Simulation summary

## La4Ag2In5 (P2/m, monoclinic)
DFT (r2SCAN) results
volume: 28.0 A^3/atom

## C4H12AgCsN2O8S4 (C2/c, monoclinic)
r²SCAN+rVV10 results
volume: 11.5 A^3/atom
measured: volume = 11.93 Å³/atom (diffraction)

## CaPdGe3 (P2/m)
DFT (r2SCAN) results
volume: 20.1 A^3/atom

## C6H18Cl2N18NiO4 (P3, trigonal)
r²SCAN+rVV10 results
volume: 9.1 A^3/atom
measured: volume = 9.35 Å³/atom (298 K, diffraction)

## Tl4VBr7 (C2/m, monoclinic)
r²SCAN+U+rVV10 results
volume: 32.0 A^3/atom

## Co3RhIr12 (P4/mmm, tetragonal)
DFT (r2SCAN) results
volume: 13.7 A^3/atom

## CaYMn2O6 (Pmn21)
r²SCAN+U results
volume: 10.8 A^3/atom

## Ca2Ag5Zn5 (Pmmm, orthorhombic)
DFT (r2SCAN) results
volume: 18.8 A^3/atom

## LiAuPo (F-43m, cubic)
DFT (r2SCAN) results
volume: 24.3 A^3/atom

## NbP4S10Cl5 (P-1, triclinic)
r²SCAN+rVV10 results
volume: 24.8 A^3/atom

## AgAu5Si (P4/mmm, tetragonal)
DFT (r2SCAN) results
volume: 17.6 A^3/atom

## K2PtH2F8 (P21/c)
DFT (r2SCAN) results
volume: 14.1 A^3/atom

## BaAgTaSe4 (P21/m, monoclinic)
r²SCAN+rVV10 results
volume: 28.7 A^3/atom

## Cs3LiFeO4 (Cc, monoclinic)
r²SCAN+U results
volume: 20.6 A^3/atom

## Ra3NpO6 (C2/m, monoclinic)
r²SCAN+U results
volume: 19.6 A^3/atom

## SrGeS3 (C2/m, monoclinic)
r²SCAN+rVV10 results
volume: 24.0 A^3/atom